[TM] ZrP2O6F2, 2D sheet: valence band maximum below the vacuum level = 8.0 eV
[PBEsol] CsCdBiBr6 (P312): elastic stiffness constant C33 = 10.96 GPa, elastic stiffness constant C44 = 4.82 GPa, isotropic Poisson ratio (VRH) = 0.346, polycrystalline P-wave velocity = 2.009 km s⁻¹, polycrystalline transverse sound velocity = 0.976 km s⁻¹, Debye temperature derived from elastic moduli = 95.00 K
[PBEsol+D3] BiSb3SeTe5, Pb substituting for Sb (site 2 of 3) in a sheet, 1 in 6 (remark: doubtful): workfunction = 5.1 eV
[LDA] KF (Pm-3m), (110) surface, 6.7 Å film (remark: doubtful: it includes the strain energy of another functional's geometry): surface energy γ = 0.5 J/m2
[r2SCAN] Ca2Pd6Ge3 (P31m): density of electronic states g(E) within roughly 0.4 eV on either side of the Fermi level = 0.445 states/eV per atom
[r2SCAN+SOC] Pd2CuIn4 (R-3m) (remark: doubtful: it includes the strain energy of another functional's geometry): heat of formation = -0.3 eV atom⁻¹
[r2SCAN+D3(BJ)-ATM] Ta2Ge (I4/mcm), point defect Sn_Ge, with 12.5% tin: density of electronic states g(E) within roughly 0.4 eV on either side of the Fermi level = 0.567 states/eV per atom
[PBEsol] MnFe2Ge, film with its surfaces parallel to the (110) planes, thickness of about 8 Å, with substitution of the outermost Fe by Ru (remark: doubtful): average distance from each atom to its closest neighbor = 2.429 Å, thickness between the outermost atoms = 7.175 Å, nearest-neighbour distance from a substitution site to the rest of the slab = 2.362 Å
[HSE06] HfCoGe (Pnma), (100) surface plane, t_film = 9.6 Å (remark: doubtful: it includes the strain energy of another functional's geometry): surface energy γ = 2.2 J/m2
[HSE06] LaSmN2 (P4/mmm) (remark: doubtful: the run may have ended in a false, metastable or unconverged electronic or spin state): cell volume per atom = 17 A^3/atom
[r2SCAN] Ta3Nb2CrC6 (P3m1), point defect Mn_Cr, 1-in-4 replacement: lattice constant a = 3.149 Å, lattice constant c = 15.15 Å, average distance from the dopant site to its 6 nearest neighbors = 2.144 Å, relative change in volume per atom = -0.107 %
[rev-vdW-DF2] TaPtSe5 (Cmcm), sheet, 2 layers: density of electronic states g(E) within roughly 0.2 eV on either side of the Fermi level = 0.258 states/eV per atom
[LDA] 4H-PbI2 (P63mc), sheet, 1 layer: valence band maximum below the vacuum level = 6.6 eV
[LDA] WRh8 (I4/mmm): density of electronic states g(E) within roughly 0.4 eV on either side of the Fermi level = 1.040 states/eV per atom
[MS1] orthorhombic Ti3Sn, (010) surface plane, t_film = 15.6 Å: density of electronic states g(E) within roughly 0.2 eV on either side of the Fermi level = 1.119 states/eV per atom
[TASK] NbGeAs (P4/nmm): calculated bandgap energy = 0.0 eV
[EAM (force field)] Pt8Cu3Ag (P-4m2): cell volume per atom = 15 A^3/atom
[HSE03] Hf3Zr3FeBi2 (P-62m), point defect Ta_Zr, with 16.7% tantalum: density of electronic states g(E) within roughly 0.4 eV on either side of the Fermi level = 0.577 states/eV per atom
[LDA] NaCl-type cadmium(II) telluride: density of electronic states g(E) within roughly 0.4 eV on either side of the Fermi level = 0.529 states/eV per atom
[optB86b-vdW] Mn2Pd3Au6 (C2/m) (remark: doubtful: it includes the strain energy of another functional's geometry): heat of formation = -0.1 eV atom⁻¹
[r2SCAN] Ti4PdS8 (C2/m), point defect P_S (site 1 of 3), 1-in-16 replacement: density of electronic states g(E) within roughly 0.4 eV on either side of the Fermi level = 0.332 states/eV per atom
[PBEsol+DMFT] Mg2Nb2O7 (C2/m), (110) surface, 5.2 Å film: calculated bandgap energy = 4.8 eV
[TM] Pd2Ni2Zn3 (R-3m): density of electronic states g(E) within roughly 0.2 eV on either side of the Fermi level = 0.515 states/eV per atom
[r2SCAN+SOC] MgLaCuGa (F-43m), point defect Ga_Mg^×, 32 atoms/cell: density of electronic states g(E) within roughly 0.4 eV on either side of the Fermi level = 0.414 states/eV per atom
[PET-OMAD-S (machine-learned potential)] BaCaAs2 (P-6m2): cell volume per atom = 30 A^3/atom
[PBEsol] InGa4AsSb4 (Cm): min. optical phonon freq. at Γ (imag. as negative) = 37.71 cm^-1
[BEEF-vdW] Al5P2As3 (C2) (remark: doubtful: it includes the strain energy of another functional's geometry): heat of formation = -0.5 eV atom⁻¹
[SG4] Sn6Ge2Te5Se3 (Immm): heat of formation = -0.3 eV atom⁻¹
[PBEsol] diindium selenide (Cmcm), (001) surface plane, t_film = 12.0 Å: density of electronic states g(E) within roughly 0.2 eV on either side of the Fermi level = 0.234 states/eV per atom
[B1WC] Sb2SeTe2 (P21/m), point defect V_Se^×, 40 atoms/cell: calculated largest energy gap near the Fermi level = 0.732 eV, calculated energy separation between the highest filled and lowest empty states = 0.732 eV; vs observed: undoped Sb2SeTe2 (alloy, R-3m): band gap 0.42 eV (98 K, FTIR)
[HSE06] CdHg2ZnTe4 (P1), point defect Cd_Hg^× (site 1 of 2), 32 atoms/cell: calculated largest energy gap near the Fermi level = 0.851 eV, calculated energy separation between the highest filled and lowest empty states = 0.851 eV
[LDA] ScGaAlN3 (P3m1), point defect Ti_Sc, 1-in-4 replacement: calculated largest energy gap near the Fermi level = 0.917 eV, calculated energy separation between the highest filled and lowest empty states = 0.000 eV